Ga2AsSb (space group P3m1), +2.4% [11-20] uniaxial strain
functional: r²SCAN
lattice constant a: 4.165 Å
lattice constant c: 13.70 Å
density: 5.342 g/cm³
mean distance to the nearest neighbour: 2.526 Å
shortest distance from Ga to its first shell of neighbours: 2.464 Å
longest distance from Ga to its first shell of neighbours: 2.669 Å

CaSnS3 (space group Pnma)
functional: LDA
calculated smallest direct gap: 0.788 eV
observed: CaSnS3 (orthorhombic, Pnma): band gap 1.72 eV (film)

TlPS2Se2 (space group C2)
functional: PBEsol
remark: doubtful
static permittivity: 15.9

ScRhZn4 (space group F-43m)
functional: HSE06
lattice constant a: 7.055 Å
density: 7.744 g/cm³
mean distance to the nearest neighbour: 2.627 Å
mean distance from Zn to its 6 nearest neighbours: 2.494 Å

PdAl2F6 (space group Fm-3m)
functional: r²SCAN
remark: doubtful: two programs disagree under PBEsol
density: 3.121 g/cm³
lattice constant a: 8.358 Å
mean distance from the Al site to its 12 nearest neighbours: 2.960 Å

rock salt tantalum monocarbide (space group Fm-3m), (110)-plane biaxial strain: -1.6%
functional: PBEsol
electron-phonon coupling constant λ: 0.728
electrons' mean free path at 300 K: 5.193 nm
observed: unstrained TaC (rock salt, Fm-3m): electron–phonon coupling constant 0.65 (powder, by McMillan's formula, specific heat and Tc with McMillan formula)

TiCuAl6 (space group Cmmm)
functional: PET-OMAD-S (machine-learned potential)
energy of formation: -0.10 eV per atom

Sc2NiSb (space group Amm2)
functional: r²SCAN
density: 5.587 g/cm³
mean distance to the nearest neighbour: 2.663 Å
lattice constant a: 3.962 Å
lattice constant b: 3.888 Å
lattice constant c: 10.43 Å
mean distance from the Sb site to its 9 nearest neighbours: 2.868 Å

InAl7N5As2P (space group Pm)
functional: MACE-MPA-0 (machine-learned potential)
shear modulus (Hill average): 45.74 GPa
Young's modulus (Hill average): 122.2 GPa
highest zone-centre vibration of the computed cell: 693.6 cm⁻¹
energy of mixing from InAl7N5P3 and InAl7N5As3 in the Pm structure: 9.793 meV/atom
Poisson's ratio (Hill average): 0.336
Vickers hardness (empirical estimate): 6.907 GPa

Al3PAs2 (space group I-4m2), (001)-plane biaxial strain: -2%
functional: LDA
calculated band gap: 1.19 eV

ThOHF (space group R-3m)
functional: RS-DDH
calculated smallest direct gap: 6.510 eV

Ti3S2Se4 (space group P3m1), (0001)-plane biaxial strain: +1%
functional: HSE06+D3(BJ)
calculated band gap: 0.00 eV

SrCrF6 (space group R-3m)
functional: r²SCAN
remark: without LO-TO splitting
top optical phonon: 634 cm⁻¹

Ga3As2Sb (space group P3m1)
functional: r²SCAN
volume: 24.8 Å³ per atom

MgCdZn3S5 (space group R3m), +1% biaxial strain in the (0001) plane
functional: PBEsol
volume: 21.2 Å³ per atom

Nb2VC3 (space group P-3m1)
functional: WC
density of states within about 0.2 eV of the Fermi level: 0.426 states/eV per atom

Ga3Al2Sb5 (space group R3m)
functional: DD-r²SCANH
calculated smallest direct gap: 0.946 eV
observed: Al0.4Ga0.6Sb (alloy, F-43m): band gap 1.16 eV (300 K, cast ingot, p-type 8.6e17 to 2.8e18 cm-3, optical)

Pt3CuAl2 (space group P3m1)
functional: r²SCAN
density of states within about 0.2 eV of the Fermi level: 0.449 states/eV per atom
shear modulus (Hill average): 51.13 GPa
Young's modulus (Hill average): 139.9 GPa
elastic constant C11: 245.8 GPa
elastic constant C12: 136.7 GPa
elastic constant C13: 128.6 GPa

PbLu2O4 (space group Cmcm)
functional: PBEsol
mean electron mass: 0.42 electron masses

SrCo2As2 (space group I4/mmm)
functional: PBEsol
energy of formation: -0.65 eV per atom

TiTaWGa (space group F-43m)
functional: rSCAN
remark: doubtful
mean Fermi velocity: 1.872 10⁵ m/s

Nb8Sn (space group Fmmm)
functional: r²SCAN+D3(BJ)
energy of formation: -0.06 eV per atom

Hg3BeSe2Te2 (space group R3m)
functional: optPBE-vdW
volume: 30.7 Å³ per atom

Ti2HfZn3 (space group P4/mmm)
functional: r²SCAN+SOC
energy of formation: -0.23 eV per atom